Simulation summary

cubic Fe₈Co₃Si₅ [Pm-3m, no. 221] was studied in PBE, where its lattice constant a equals 5.558 Å.
Ga6P3As2Sb [Cm] (-1% biaxial strain in the (010) plane) was studied in BLYP+D3, where its strain energy Es equals 1.972 meV/atom and its half-trace of the in-plane stress tensor (compression negative) equals -1.402 GPa.
tetragonal Hf₃ZrO₈ [P-4m2, no. 115] ((110) in-plane biaxial strain of -0.8%) was studied in PBE (remark: doubtful), where its harmonic mean of the directional hole effective masses equals 1.143 m_e.
wurtzite InN [P63mc] was studied in PET-OMat-S (machine-learned potential), where its V/N equals 16.1 Å³/atom. Measurements on InN (P63mc) find a volume of 15.39 Å³/atom (diffraction).
Within PBEsol, monoclinic Ni₇AuIn₄ [P2/m, no. 10] is found to have an electronic DOS in a window of about ±0.4 eV centered on the Fermi energy of 0.704 states/eV per atom.
Within r2SCAN, trigonal Zr₃Si₅C₄Ge₄ [P3m1, no. 156] (at 5 GPa) is found to have an electronic DOS in a window of about ±0.4 eV centered on the Fermi energy of 0.219 states/eV per atom.
Within PBEsol, cubic tetrairon nitride [P-43m, no. 215] is found to have an electronic DOS in a window of about ±0.2 eV centered on the Fermi energy of 1.189 states/eV per atom, a spin polarisation of the electronic states near the Fermi level of -60.05 % and a largest single-site spin moment (m_max) of 1.585 μ_B. In experiments on Fe4N (Pm-3m), the ordered moment is 2 μB (for Fe, face-centre site next to N, approximate).
Within SevenNet-0+D3(BJ) (machine-learned potential), SnTiN2Cl2 [Pmm2] is found to have a lowest zone-center optical phonon frequency (negative if imaginary) of -159.6 cm^-1.
Within PBE, Ta3N5 [Cmcm] (+1.6% biaxial strain in the (001) plane, other dimensions held) is found to have a strain energy Es of 11.66 meV/atom and a half-trace of the in-plane stress tensor (compression negative) of 8.865 GPa.
rhombohedral Ga₅PAs₄ [R3m, no. 160] ((0001) in-plane biaxial strain of +1%) was studied in PBEsol, where its theoretical lowest direct bandgap equals 0.496 eV. As measured, GaP0.2As0.8 (alloy, F-43m) has a band gap of 1.67 eV (polycrystal, 1e+17 carriers per cm³, 300 K, direct, electroreflectance).
trigonal CdGa₂SnO₆ [P-3m1, no. 164] (biaxially strained by +2% in the (0001) plane, cell otherwise fixed) was studied in PBE+D3(BJ), where its strain energy Es equals 9.539 meV/atom and its half-trace of the in-plane stress tensor (compression negative) equals 6.145 GPa.
monoclinic Ge₅SiN₈ [Pm, no. 6] was studied in vdW-DF-C09, where its enthalpy of formation equals -0.44 eV atom⁻¹.
Within PBEsol, rhombohedral LaScAl₂O₆ [R32, no. 155] (remark: without LO-TO splitting) is found to have an ω_max(Γ) of 761 cm^-1.
Within PBEsol, a nanosheet of WReS₄ is found to have an electron work function of 4.35 eV.
In2O [Pn-3m] was studied in PBEsol, where its V/N equals 21.0 Å³/atom.
MnFeAu2 [Pmmm] was studied in PET-OMat-S (machine-learned potential) (remark: doubtful: it relaxed to a cell whose proportions differ from the given one's by over 8%), where its enthalpy of formation equals 0.08 eV atom⁻¹.
ScCuS2 [P3m1] was studied in r²SCANh, where its theoretical lowest direct bandgap equals 2.476 eV. Measurements on ScCuS2 (P3m1) find a smallest direct gap of 2.3 eV (optical absorption).
Within rev-vdW-DF2, rhombohedral PbGeBiAs [R3m, no. 160] ((10-10) in-plane biaxial strain of -1.5%) is found to have a theoretical bandgap of 0.00 eV.
Within rev-vdW-DF2, hexagonal WMo₃S₈ [P-6m2, no. 187] is found to have a V/N of 17.9 Å³/atom.
Within rev-vdW-DF2, Ga2SbBN4 [P-6m2] is found to have a V/N of 14.8 Å³/atom.
hexagonal WNbCN [P-6m2, no. 187] (constrained to the HfNbCN lattice) was studied in PBEsol, where its mean distance to the closest neighbouring atom equals 2.145 Å and its mean bond length between the W site and its 5 nearest neighbours equals 2.172 Å.
Within r²SCAN+rVV10, a nanosheet of lithium tetrabromoaluminate (constrained to the LiAlCl₄ lattice) is found to have an electron affinity of 3.33 eV.
monoclinic PtNi₃Si₄ [Pm, no. 6] was studied in PBE, where its V/N equals 13.0 Å³/atom.
rhombohedral PbSnAs₂ [R3m, no. 160] was studied in PBE+D3(BJ), where its enthalpy of formation equals 0.09 eV atom⁻¹.